Computed values

Crystal; Space group; Case; experiment; Theory; Remark; Result
Zn2SnSe2Te; #164; -; -; DFT-PBEsol; -; "density ρ 6.663 g cm⁻³; average nearest-neighbor distance 2.756 Å; cell length a 3.987 Å; cell length c 9.688 Å; mean Zn-site bond distance (CN = 6) 2.757 Å"
Cu2Cr6CN; #225; -; -; CHGNet 0.3.0 (machine-learned potential); -; V/N 11.0 A^3/atom
AlCoLi2F7; #74; -; -; PBE+U; -; maximum atom-resolved spin moment 2.800 μ_B
TaOS; Pmn21; -; -; DFT-PBEsol; -; V/N 15.3 A^3/atom
GaCo5Pr3; #74; -; -; DFT-PBE; -; "cell length a 6.724 Å; cell parameter along the b axis 13.53 Å; cell length c 7.401 Å"
ZrSSe; #187; keeping the WSSe lattice; -; PBE+D3(BJ); -; average DOS within approximately ±0.2 eV of the Fermi level 0.569 states/eV per atom
face-centered cubic Pt; -; -; C44 = 76.5 GPa (single crystal, 300 K); DFT (LDA); -; elastic constant C44 83.20 GPa
Ca3S2Se; #187; -; -; DFT-PBEsol; -; calculated band gap 1.75 eV
MoTa6; #12; [010] axis strained by +3%, remaining dimensions unchanged; -; SevenNet-0 (machine-learned potential); -; "elastic strain energy 11.67 meV atom⁻¹; uniaxial stress (+ tensile, − compressive) 6.669 GPa"
AlIn2N2Sb; #156; -; -; PET-MAD-S 1.6 (machine-learned potential); doubtful: the cell is unstable against strain in DFT; "elastic constant C11 160.1 GPa; elastic constant C12 75.75 GPa; elastic constant C13 11.55 GPa; elastic constant C33 111.3 GPa; elastic constant C44 -2.02 GPa"
ordered Sn0.25Ge0.25Si0.5O2; #156; -; -; DFT-PBEsol; -; V/N 20.6 A^3/atom
C15 Co2Nb; #227; +3% biaxial strain in (001), no Poisson relaxation; -; DFT-PBE; doubtful; elastic strain energy 32.06 meV atom⁻¹
ZnK2O2; #71; -; -; DFT-PBE; -; calculated direct band gap 0.647 eV
Cd3BaTe4; #221; -; -; DFT-PBE; -; B_0 35 GPa
ZrS; #129; -; -; DFT-PBEsol; -; "average DOS within approximately ±0.2 eV of the Fermi level 0.589 states/eV per atom; average Fermi velocity 5.718 10⁵ m/s"
rock-salt HfN; #225; -; volume = 11.53 Å³/atom (diffraction); DFT (r2SCAN); -; V/N 11.6 A^3/atom
TiMoN; Imma; -; -; DFT-PBEsol; -; average DOS within approximately ±0.4 eV of the Fermi level 0.575 states/eV per atom
rock-salt ZrN; #225; +0.75% uniaxial deformation along [001]; -; DFT (r2SCAN); -; "average DOS within approximately ±0.2 eV of the Fermi level 0.320 states/eV per atom; average Fermi velocity 10.53 10⁵ m/s"
NiAs-type MoN; -; -0.5% uniaxial deformation along [0001]; unstrained MoN (P63mc): volume = 10.01 Å³/atom (diffraction); MACE-MPA-0 (machine-learned potential); -; V/N 10.3 A^3/atom
NiPdRuSi6; #156; -; -; DFT-PBE; -; average DOS within approximately ±0.2 eV of the Fermi level 0.268 states/eV per atom
marcasite-type RuAs2; -; -; volume = 16.61 Å³/atom (diffraction); DFT (LDA); -; V/N 16.3 A^3/atom
wolframite-type ScNbO4; P2/c; -2% biaxial strain in the (001) plane; -; DFT (r2SCAN); -; V/N 11.4 A^3/atom
Se5S; P1; -; -; rev-vdW-DF2; -; V/N 24.9 A^3/atom
In7Te10; #155; -; -; HSE06@PBE; -; calculated direct band gap 1.674 eV